Computed values

We ran PET-OMat-S (machine-learned potential) on strontium aluminate (SrAl₂O₄) (space group C2) (-1.5% (010) biaxial strain) and found that its volume per atom is 14 Å³ per atom. Experimentally, unstrained SrAl2O4 (P21) has a volume of 13.71 Å³/atom (diffraction).
When lead mercury zinc telluride (PbHg₂ZnTe₄) (space group P3m1) is calculated with LDA, the volume per atom is 34 Å³ per atom.
We ran HSE06 on La₂TeH₄ (space group R3̄m) and found that its volume per atom is 17 Å³ per atom.
When ordered Ga₀.₂₅Al₀.₇₅As (space group P3̄m1) is calculated with LDA, the volume per atom is 18 Å³ per atom.
When YNiSi2 (space group R-3m) is calculated with OFR2, the volume per atom is 16 Å³ per atom.
We ran LDA on SnGeSi₂O₈ (space group C2/m) and found that its volume per atom is 9 Å³ per atom.
When PbMgC₂O₆ (space group R3̄) is calculated with HSE06, the volume per atom is 12 Å³ per atom.
We ran HSE06 on Ca3MgCu2 (space group P4/mmm) and found that its volume per atom is 26 Å³ per atom.
We ran r²SCAN+SOC on Sc2RuCu2 (space group I4/mmm) and found that its volume per atom is 16 Å³ per atom.
We ran AM05 on MoCoSi (space group P-62m) and found that its volume per atom is 12 Å³ per atom.
When GaAlSSe₂ (space group Cc) (-4.5% (001) biaxial strain) is calculated with PET-MAD-S 1.6 (machine-learned potential), the volume per atom is 22 Å³ per atom.
We ran LDA on the Pd-Sn-Pb compound Pd₆SnPb (space group Fm3̄m) and found that its volume per atom is 16 Å³ per atom.
We ran PBEsol+D3(BJ) on MgGa4As4Se (space group R3m) and found that its volume per atom is 23 Å³ per atom.
When lutetium silver gallium sulfide (LuAg₂GaS₄) (space group I4̄) is calculated with r2SCAN, the volume per atom is 24 Å³ per atom.
We ran PET-OMAD-S (machine-learned potential) on the V-Cr compound V₃Cr (space group Fm3̄m) and found that its volume per atom is 12 Å³ per atom.
We ran PET-OMAD-S (machine-learned potential) on the Ta-W-Cr compound TaWCr₂ (space group Fm3̄m) and found that its volume per atom is 14 Å³ per atom.